Calculated properties

[hybrid DFT (HSE06)] GeIr2O6 [C2/m, #12]: computed smallest direct gap = 1.70 eV
[optB88-vdW] TlCa2Cl5 [P2_1/c, #14]: computed smallest direct gap = 4.18 eV
[DFT (r2SCAN)] SrMo5O8 [P21/c]: computed smallest direct gap = 0.24 eV
[hybrid DFT (HSE06)] Ag2HgGeTe2S2 [C2, #5]: computed smallest direct gap = 0.86 eV, computed band gap in the presence of spin-orbit coupling = 0.72 eV
[hybrid DFT (HSE06)] Zn4TeSe3 [I-42m, #121]: computed smallest direct gap = 2.24 eV
[hybrid DFT (HSE06)] FeAs2O6 [P-31m, #162]: computed smallest direct gap = 2.40 eV
[hybrid DFT (HSE06)] Cd2ZnO3 [Cmc2_1, #36]: computed smallest direct gap = 1.42 eV, mass density = 6.38 g/cm3, E_hull (compound itself excluded from the hull) = 14 meV/atom
[hybrid DFT (HSE06)] Pb5Zr3Ti2O15 [Cm, #8]: computed smallest direct gap = 3.86 eV, computed band gap in the presence of spin-orbit coupling = 3.62 eV
[r2SCAN+U] hexagonal SrNiO3 [P6_3/mmc, #194]: computed smallest direct gap = 1.95 eV
[hybrid DFT (HSE06)] CuAu-ordered CuInTe2 [P-4m2, #115]: computed smallest direct gap = 0.87 eV, computed band gap in the presence of spin-orbit coupling = 0.63 eV [experiment: CuInTe2 (I-42d): band gap = 0.95 eV; CuInTe2 (chalcopyrite, I-42d): band gap = 0.95 eV (298 K)]
[hybrid DFT (HSE06)] In5As3Se3 [Pmm2]: computed smallest direct gap = 0.85 eV, computed band gap in the presence of spin-orbit coupling = 0.82 eV
[hybrid DFT (HSE06)] BiSnO2Cl [Cmcm, #63]: computed smallest direct gap = 2.30 eV
[hybrid DFT (HSE06)] HgCd3S4 [P-43m]: computed smallest direct gap = 1.66 eV
[hybrid DFT (HSE06)] Ag2CdSiTe4 [I-42m, #121]: computed smallest direct gap = 1.10 eV, computed band gap in the presence of spin-orbit coupling = 0.87 eV
[hybrid DFT (HSE06)] Mg3Al14O24 [Cm]: computed smallest direct gap = 6.63 eV
[r2SCANh] Sc4Nb4(PO4)8(SO4)3(SeO4) [P1, #1]: computed smallest direct gap = 3.95 eV, computed band gap in the presence of spin-orbit coupling = 3.94 eV, mass density = 2.93 g/cm3, E_hull (compound itself excluded from the hull) = 31 meV/atom
[hybrid DFT (HSE06)] Ca3Ir(CN)3 [P6_3/m, #176]: computed smallest direct gap = 1.79 eV, computed band gap in the presence of spin-orbit coupling = 1.43 eV
[hybrid DFT (HSE06)] HgCdAsI [Pmma, #51]: computed smallest direct gap = 2.05 eV, computed band gap in the presence of spin-orbit coupling = 1.89 eV
[hybrid DFT (HSE06)] ZrCuSiAs-type LaZnAsO [P4/nmm, #129]: computed smallest direct gap = 1.32 eV, computed band gap in the presence of spin-orbit coupling = 1.20 eV [experiment: band gap = 1.5 eV (tetragonal ZrCuSiAs-type, quoted from earlier work), optical gap = 1.5 eV (direct allowed; weak absorption tail below 3 eV, assigned with bulk data and calculations, optical absorption)]
[hybrid DFT (HSE06)] CaMg2N2 [P-3m1, #164]: computed smallest direct gap = 3.28 eV [experiment: band gap = 3.25 eV (powder, optical reflectance)]
[hybrid DFT (HSE06)] CuZn2AlSe4 [I-42m, #121]: computed smallest direct gap = 2.24 eV, computed band gap in the presence of spin-orbit coupling = 2.18 eV
[hybrid DFT (HSE06)] CdBeSe2 [Pna2_1, #33]: computed smallest direct gap = 2.87 eV, computed band gap in the presence of spin-orbit coupling = 2.74 eV
[hybrid DFT (HSE06)] In7Te10 [R32, #155]: computed smallest direct gap = 1.73 eV
[hybrid DFT (HSE06)] USb2O6 [C2/m, #12]: computed smallest direct gap = 2.63 eV